DFT results

hafnium mononitride (HfN) [P63/mmc, hexagonal], +0.8% [0001] uniaxial strain by PET-MAD-S 1.6 (machine-learned potential) (remark: without LO-TO splitting) -> highest optical phonon frequency at Γ 616 cm-1
Ru2Co3Ni3 [P-4m2] by SevenNet-l3i5 (machine-learned potential) (remark: without LO-TO splitting) -> highest optical phonon frequency at Γ 294 cm-1
ordered AlAs0.25P0.75 [P-43m, cubic] by DFT (PBEsol) (remark: without LO-TO splitting) -> highest optical phonon frequency at Γ 424 cm-1
L10 CuNi, biaxially strained by +4.5% in the (100) plane by PET-OMAD-S (machine-learned potential) (remark: without LO-TO splitting) -> highest optical phonon frequency at Γ 240 cm-1
ordered Ga0.5Al0.5As0.5Sb0.5 [P3m1, trigonal], strained +5.4% in shear between [1-100] and [0001] by PET-OMAD-S (machine-learned potential) (remark: without LO-TO splitting) -> highest optical phonon frequency at Γ 342 cm-1
layered lithium cobaltate [R-3m, rhombohedral], +1.5% [0001] uniaxial strain by DFT-LDA (remark: without LO-TO splitting) -> highest optical phonon frequency at Γ 600 cm-1; vs experiment: unstrained LiCoO2 (rhombohedral layered, R-3m): highest zone-centre phonon 595 cm⁻¹ (Raman spectroscopy)
LiAgCl2 [R-3m, rhombohedral], uniaxial ε_[0001] = +1%, ε⊥ = 0 by PBE+D3 (remark: without LO-TO splitting) -> highest optical phonon frequency at Γ 311 cm-1
rutile germanium oxide [P42/mnm, tetragonal] by PET-OMAD-S (machine-learned potential) (remark: without LO-TO splitting) -> highest optical phonon frequency at Γ 810 cm-1; vs experiment: highest zone-centre phonon 870 cm⁻¹ (rutile, single crystal, nonpolarized backscattering Raman)
ordered Cd0.5Mg0.5S0.75Se0.25 [Pmm2, orthorhombic] by PET-MAD-S 1.6+D3(BJ) (machine-learned potential) (remark: without LO-TO splitting) -> highest optical phonon frequency at Γ 362 cm-1
arsenic(III) telluride (As2Te3) [C2/m, monoclinic], +1.6% [100] uniaxial strain by PET-OMat-S+D3(BJ) (machine-learned potential) (remark: without LO-TO splitting) -> highest optical phonon frequency at Γ 198 cm-1; vs experiment: unstrained As2Te3 (alpha, monoclinic, C2/m): highest zone-centre phonon 200 cm⁻¹ (powder, 300 K, Raman spectroscopy)
L12 Pd3La [Pm-3m, cubic], biaxially strained by -3% in the (001) plane by PET-MAD-S 1.6 (machine-learned potential) (remark: without LO-TO splitting) -> highest optical phonon frequency at Γ 168 cm-1
CdAu3 [Pm-3m, cubic] by AM05 (remark: without LO-TO splitting) -> highest optical phonon frequency at Γ 148 cm-1
Mg3ZnO4 [Pmm2], +1.5% biaxial strain in the (010) plane by DFT (PBEsol) (remark: without LO-TO splitting) -> highest optical phonon frequency at Γ 530 cm-1
ZrBaO2Se [P4/mmm, tetragonal], pressure: 5 GPa by PET-MAD-S 1.6 (machine-learned potential) (remark: without LO-TO splitting) -> highest optical phonon frequency at Γ 377 cm-1
Sn2CoFe [P6/mmm, hexagonal] by MACE-MPA-0 (machine-learned potential) (remark: without LO-TO splitting) -> highest optical phonon frequency at Γ 233 cm-1
NiAg9 [P-6m2] by EAM (force field) (remark: without LO-TO splitting) -> highest optical phonon frequency at Γ 215 cm-1
ordered Hf0.5Zr0.5O2 [P-4m2, tetragonal], +2% (001) biaxial strain, out-of-plane dimension fixed by DFT (PBEsol) (remark: without LO-TO splitting) -> highest optical phonon frequency at Γ 630 cm-1
tin(II) selenide (SnSe), isolated sheet by DFT-LDA (remark: without LO-TO splitting) -> highest optical phonon frequency at Γ 240 cm-1
CoIrMn2 [C2/m, monoclinic] by PET-OMat-S (machine-learned potential) (remark: not the ground state; without LO-TO splitting) -> highest optical phonon frequency at Γ 266 cm-1
SnSi5Ge6 [Cm, monoclinic] by GFN1-xTB (tight binding) (remark: without LO-TO splitting) -> highest optical phonon frequency at Γ 342 cm-1
Ti2MoHfO8 [Pmmm, orthorhombic] by PET-OMat-S (machine-learned potential) (remark: without LO-TO splitting) -> highest optical phonon frequency at Γ 789 cm-1
K5LiSe3 [P-62m] by SevenNet-l3i5 (machine-learned potential) (remark: without LO-TO splitting) -> highest optical phonon frequency at Γ 385 cm-1
gallia (Ga2O3) [R3m, rhombohedral] by SevenNet-0 (machine-learned potential) (remark: without LO-TO splitting) -> highest optical phonon frequency at Γ 640 cm-1; vs experiment: Ga2O3 (C2/m): highest zone-centre phonon 767 cm⁻¹ (at room temperature, by Raman scattering, on a single crystal)
hafnium dioxide (HfO2) [P42/nmc, tetragonal], biaxially strained by -2% in the (001) plane by DFT (PBE) (remark: without LO-TO splitting) -> highest optical phonon frequency at Γ 701 cm-1; vs experiment: unstrained HfO2 (P21/c): highest zone-centre phonon 773 cm⁻¹ (Raman scattering)